Computed values

Rh₂FeNb₃ (P4/mmm) was studied in HSE06, where its magnetic moment per atom equals 0.4 μB/atom.
potassium auride (Fm3̄m) was studied in LDA, where its atomic volume equals 33 Å³/atom.
RhGaLi₂O₄ (P2/m) was studied in r²SCAN+D3(BJ)-ATM (remark: doubtful: it includes the strain energy of another functional's geometry), where its E_form equals -1.8 eV atom⁻¹.
Al₅In₃P₆Sb₂ (R3m) was studied in PET-MAD-S 1.6 (machine-learned potential), where its C44 equals 30.81 GPa, its ν_VRH equals 0.283, its empirically estimated Vickers hardness equals 5.098 GPa, its polycrystalline longitudinal sound velocity equals 5.377 km/s, its polycrystalline transverse sound velocity equals 2.958 km/s and its Debye temperature from elastic constants equals 338.2 K.
Within WC, MgSrNBr (R3̄m) is found to have a computed bandgap energy of 2.0 eV.
Within PBEsol, Co2Si (P-62m) is found to have an atomic volume of 11 Å³/atom. Measurements on Co2Si (Pnma) find a volume of 10.89 Å³/atom (diffraction).
CaOCl (C2/m) was studied in r²SCAN+D3(BJ) (remark: without LO-TO splitting), where its maximum zone-center phonon frequency (no LO-TO splitting) equals 893 1/cm.
Zn₃MnTe₄ (P4̄2m) was studied in PBEsol, where its atomic volume equals 28 Å³/atom.
MgZn3Se2Te2 (P3m1) (at 6 GPa) was studied in PET-OMat-S+D3(BJ) (machine-learned potential), where its atomic volume equals 24 Å³/atom.
ZnPd₂Zr₃ (P4mm) was studied in PBEsol, where its atomic volume equals 18 Å³/atom.
PbTa₅ (Cmmm) was studied in OFR2, where its E_form equals 0.1 eV atom⁻¹.
Ni₃Rh₅Ir (P31m) was studied in r2SCAN, where its mass per unit volume equals 12.61 g/cm3, its mean nearest-neighbour (NN) spacing equals 2.565 angstrom, its cell parameter a equals 4.597 angstrom, its lattice parameter c equals 6.352 angstrom and its mean distance d_avg of the 12 nearest atoms from the Rh site equals 2.646 angstrom.